Calculated properties

At the r2SCAN level, Ta₁₆B₁₅ in Cmm2 shows a V/N of 11.6 Å³ per atom. According to r2SCAN, Ta7Fe9Sb8 in F-43m has a V/N of 17.2 Å³ per atom. At the r²SCAN+U level, HfCuO₃ in P2₁/c shows a V/N of 10.9 Å³ per atom. According to HSE06, Mg₂Ba₄B₃C₉O₁₅N₉ in P1 has a V/N of 11.6 Å³ per atom. According to r²SCAN+rVV10, gamma-manganese(II) sulfide has a V/N of 21.1 Å³ per atom. Experiment gives MnS (F-43m) a volume of 21.95 Å³/atom (diffraction). At the r²SCANh level, ZnBeC₂N₄ in I4̄2d shows a V/N of 11.1 Å³ per atom. At the r²SCAN+rVV10 level, Sn₃Se₂S in Pnma shows a V/N of 26.4 Å³ per atom. At the r2SCAN level, Ni10Si2AsO16 in R-3m shows a V/N of 9.5 Å³ per atom.